Calculated properties

Within r2SCAN meta-GGA, Cu2GeS2Te (Imm2) is found to have a formation energy of -0.31 eV per atom.
Within TM, the (11-20) facet of Ba3AlN3 (P63/m) (8.0 Å film) is found to have a computed band gap of 0.00 eV.
Within MACE-MPA-0 (machine-learned potential), S_N in Mn6CN2 (P-31m) (1 in 6) is found to have a substitution energy of 1.47 eV.
The (001) facet of α-BaCu2Se2 (10.6 Å film) was studied in HSE06 hybrid DFT, where its computed band gap equals 1.45 eV. In experiments on bulk BaCu2Se2 (Pnma), the band gap is 1.8 eV (powder, 295 K, diffuse reflectance).
The (100) facet of GdScSb (P4/nmm) (8.6 Å film) was studied in DFT (PBEsol), where its density of states within about 0.2 eV of the Fermi level equals 1.579 states/eV per atom, its spin polarisation near the Fermi level equals -48.40 % and its largest spin moment on one atom equals 6.918 μB.
A neutral Ba-on-Si antisite in trigonal BaSi2 (P-3m1) (54-atom cell, Si-rich) was studied in PET-OMat-S (machine-learned potential), where its formation energy equals 3.75 eV.
ordered Ba0.5Sr1.5MgSi2O7 (Cm) was studied in r2SCAN meta-GGA, where its mean electron effective mass equals 0.46 electron masses.
The (100) facet of SrPdCuAsSb (P4/nmm) (6.8 Å film) was studied in r2SCAN meta-GGA, where its surface energy equals 0.73 J/m².
The (11-20) facet of KTlO2 (R-3m) (5.2 Å film) was studied in HSE06 hybrid DFT, where its mean distance to the nearest neighbour equals 2.221 Å, its distance between the film's outermost nuclei equals 3.901 Å and its shortest distance between two atoms equals 2.000 Å.
The (101) surface of Co2CuAl3 (P4/mmm) (10.8 Å film) was studied in HSE12s (remark: doubtful: the cells may be in different spin or electronic states, so their differences needn't come from the stated change), where its work function equals 3.81 eV.
Within r2SCAN meta-GGA, V8Sn (I4/mmm) is found to have a lattice constant a of 9.131 Å, a lattice constant c of 3.067 Å, a density of 6.835 g/cm³, a mean distance to the nearest neighbour of 2.516 Å and a shortest distance between two atoms of 2.397 Å.
Within HSE06 hybrid DFT, V_Zr^{0} in ZrFeZn4 (F-43m) (24-atom cell) (remark: doubtful: the moment doesn't fit the electron count, so bands are partly filled on this k-mesh) is found to have a computed gap between filled and empty levels of 0.000 eV, a net spin moment of the cell of 7.5 μB and a largest spin moment on one atom of 3.018 μB.
Within HSE06 hybrid DFT, the (100) facet of Sc5PSe4 (I4/m) (8.5 Å film) is found to have a density of states within about 0.2 eV of the Fermi level of 0.375 states/eV per atom.
Within r²SCAN+D3(BJ)-ATM, Si_Ga in Mg9InGa2 (P4/mmm) (1 in 8) is found to have a substitution energy of 0.45 eV.
The (11-20) facet of InSnSb (P3m1) (10.7 Å film) was studied in HISS+SOC (remark: doubtful: it includes the strain energy of another functional's geometry), where its surface energy equals 0.39 J/m².
ordered In0.8Al0.2As0.6Sb0.4 (Cm) was studied in HSE06 hybrid DFT, where its computed smallest direct gap equals 0.266 eV.